DFT results

ordered Mg<sub>2</sub>SnS<sub>0.5</sub>Te<sub>2.5</sub> [P3m1, no. 156] / LDA / mean atomic volume: 26 Å3/atom
MnCoF6 [R-3] / r²SCAN / mean atomic volume: 11 Å3/atom
In2SnTe [Pmn21] / PET-OMAD-S (machine-learned potential) / mean atomic volume: 36 Å3/atom
Mo<sub>2</sub>CoPtAl<sub>8</sub> [R3, no. 146], -1.5% biaxial strain in the (10-10) plane / PET-OMat-S (machine-learned potential) / mean atomic volume: 15 Å3/atom
NiO (nickel oxide) [I4/m, no. 87] / BEEF-vdW / mean atomic volume: 11 Å3/atom [observed: NiO (Fm-3m): volume 9.11 Å³/atom (diffraction)]
BaSrPbF<sub>6</sub> [Imm2, no. 44], +2% uniaxial strain along [100] / HSE06 / mean atomic volume: 18 Å3/atom
ordered ZrNBr<sub>0.25</sub>Cl<sub>0.25</sub>I<sub>0.5</sub> [Fmm2, no. 42] / PET-OMat-S+D3(BJ) (machine-learned potential) / mean atomic volume: 22 Å3/atom
Li<sub>2</sub>CaZrAs<sub>4</sub> [P4mm, no. 99], +0.75% biaxial strain in the (110) plane / MACE-MPA-0 (machine-learned potential) / mean atomic volume: 19 Å3/atom